GeBi2Sb2Te7 in P-3m1 by rVV10 (remark: without LO-TO splitting) -> highest Γ-point phonon frequency 154 cm⁻¹
AgIn in P-6m2, +4.5% biaxial strain in the (0001) plane by PET-OMat-S (machine-learned potential) (remark: without LO-TO splitting) -> highest Γ-point phonon frequency 138 cm⁻¹
WC-type MoN in P-6m2 by DFT-LDA (remark: without LO-TO splitting) -> highest Γ-point phonon frequency 527 cm⁻¹
HfSc3 in P-6m2 by PET-OMAD-S (machine-learned potential) (remark: without LO-TO splitting) -> highest Γ-point phonon frequency 174 cm⁻¹
gray selenium (Se), -2.4% biaxial strain in the (0001) plane by optB88-vdW (remark: without LO-TO splitting) -> highest Γ-point phonon frequency 188 cm⁻¹; vs lab value: unstrained Se (trigonal selenium, P3121): highest zone-centre phonon = 237 cm⁻¹ (single crystal, A1, Raman)
KScHf2O6 in Amm2 by SevenNet-l3i5 (machine-learned potential) (remark: without LO-TO splitting) -> highest Γ-point phonon frequency 777 cm⁻¹
RuCoAl2 in P4/mmm, +2.25% shear strain between [110] and [001] by MACE-MPA-0 (machine-learned potential) (remark: without LO-TO splitting) -> highest Γ-point phonon frequency 358 cm⁻¹
MgIn in Pm-3m by GGA-PBEsol (remark: without LO-TO splitting) -> highest Γ-point phonon frequency 176 cm⁻¹
MgC2 in C2/c by r²SCAN (remark: without LO-TO splitting) -> highest Γ-point phonon frequency 1941 cm⁻¹
ordered Ta0.25Nb0.75P in Pmm2 by PET-OMAD-S (machine-learned potential) (remark: without LO-TO splitting) -> highest Γ-point phonon frequency 382 cm⁻¹
BaSrTi2O6 in P4mm, +2.4% uniaxial strain along [100] by r²SCAN+D3(BJ) (remark: without LO-TO splitting) -> highest Γ-point phonon frequency 776 cm⁻¹
ordered AlAs0.5Sb0.5 in P3m1, -2% biaxial strain in the (0001) plane by GGA-PBEsol (remark: without LO-TO splitting) -> highest Γ-point phonon frequency 364 cm⁻¹
ordered Ge0.25Si0.75 in P2_1/m, at 4.5 GPa by GFN1-xTB (tight binding) (remark: without LO-TO splitting) -> highest Γ-point phonon frequency 483 cm⁻¹; vs lab value: Ge0.25Si0.75 (diamond-type random alloy, Fd-3m): highest zone-centre phonon = 502 cm⁻¹ (film, 300 K, Raman scattering)
MoSe2, sheet, on the lattice of NbSe2 by PET-OMat-S (machine-learned potential) (remark: without LO-TO splitting) -> highest Γ-point phonon frequency 328 cm⁻¹
anatase-type SnO2 by GGA-PBE (remark: without LO-TO splitting) -> highest Γ-point phonon frequency 699 cm⁻¹; vs lab value: SnO2 (rutile, P42/mnm): highest zone-centre phonon = 782 cm⁻¹ (single crystal, B2g)
WMo2N3 in P-6m2 by PET-MAD-S 1.6 (machine-learned potential) (remark: without LO-TO splitting) -> highest Γ-point phonon frequency 606 cm⁻¹
Ga2ScB3N6 in P3m1 by PET-OMat-S (machine-learned potential) (remark: without LO-TO splitting) -> highest Γ-point phonon frequency 1155 cm⁻¹
Co3Pd2Ni2 in R3m by PET-OMat-S (machine-learned potential) (remark: without LO-TO splitting) -> highest Γ-point phonon frequency 267 cm⁻¹
CaMg2Bi2 in P-3m1, +1.5% uniaxial strain along [0001] by PET-MAD-S 1.6 (machine-learned potential) (remark: without LO-TO splitting) -> highest Γ-point phonon frequency 227 cm⁻¹
LiMg7 in P-6m2 by MEAM (force field) (remark: without LO-TO splitting) -> highest Γ-point phonon frequency 246 cm⁻¹
Si4CSn3 in Pm by MACE-MPA-0 (machine-learned potential) (remark: without LO-TO splitting) -> highest Γ-point phonon frequency 558 cm⁻¹
In6Al2N7P in Cm by PET-OMat-S (machine-learned potential) (remark: without LO-TO splitting) -> highest Γ-point phonon frequency 704 cm⁻¹
PbZnSSe in P3m1 by PET-MAD-S 1.6 (machine-learned potential) (remark: without LO-TO splitting) -> highest Γ-point phonon frequency 293 cm⁻¹
Ni4Cd3Ge3 in P2/m by GGA-PBEsol (remark: without LO-TO splitting) -> highest Γ-point phonon frequency 330 cm⁻¹
cubic Na3Bi by GGA-PBEsol (remark: without LO-TO splitting) -> highest Γ-point phonon frequency 152 cm⁻¹
CrFe4 in C2/m by MACE-MPA-0 (machine-learned potential) (remark: without LO-TO splitting) -> highest Γ-point phonon frequency 262 cm⁻¹
CsKS in F-43m by GGA-PBEsol (remark: without LO-TO splitting) -> highest Γ-point phonon frequency 144 cm⁻¹
NaZnO4 in P2/m by GGA-PBEsol (remark: without LO-TO splitting) -> highest Γ-point phonon frequency 1044 cm⁻¹
CdAl2Bi2 in Cmmm by MACE-MPA-0 (machine-learned potential) (remark: without LO-TO splitting) -> highest Γ-point phonon frequency 227 cm⁻¹
Cd3Al in P4/mmm by DFT-LDA (remark: without LO-TO splitting) -> highest Γ-point phonon frequency 203 cm⁻¹
Mg2Cd3SeTe4 in R3m by PET-OMAD-S+D3(BJ) (machine-learned potential) (remark: without LO-TO splitting) -> highest Γ-point phonon frequency 307 cm⁻¹
ordered Ga0.5Al0.5N in P3m1, on the lattice of InAlN2 by GGA-PBE (remark: without LO-TO splitting) -> highest Γ-point phonon frequency 549 cm⁻¹